formula	symmetry	case	functional	remark	result	measured
C2Y3	P-3m1, #164	(11-20) face, 5.4 Å film	hybrid DFT (HSE06)	doubtful: it includes the strain energy of another functional's geometry	surface energy 1.66 J m⁻²	-
MoTe2	P-6m2, #187	-	rVV10	-	calculated direct band gap 0.953 eV	MoTe2 (P63/mmc): smallest direct gap 1.03 eV (room-temperature photoluminescence)